DFT results

[PBE] C2ScTa (P63/mmc, No. 194), +1% biaxial strain in the (11-20) plane: average volume per atom = 11.9 Å³/atom
[PBE+D3(BJ)] Cs2F4Hg (I4/mmm, No. 139), -3% biaxial strain in the (001) plane: average volume per atom = 21.6 Å³/atom
[SevenNet-0 (machine-learned potential)] Al4AsP3 (P-43m): average volume per atom = 21.5 Å³/atom
[SevenNet-0 (machine-learned potential)] L12 InPt3 (Pm-3m, No. 221): average volume per atom = 16.6 Å³/atom; vs lab value: volume 15.86 Å³/atom (diffraction)
[PBE] Dy3Ir2Ni3 (P63/mmc): average volume per atom = 17.6 Å³/atom
[PET-OMAD-S (machine-learned potential)] Ge7Pb (P3m1, No. 156): average volume per atom = 24.9 Å³/atom
[PBE] Mg4SeTe3 (P3m1, No. 156), -0.5% biaxial strain in the (0001) plane: average volume per atom = 32.3 Å³/atom
[PET-OMat-S (machine-learned potential)] CaCl6PbSn (P312, No. 149): average volume per atom = 31.0 Å³/atom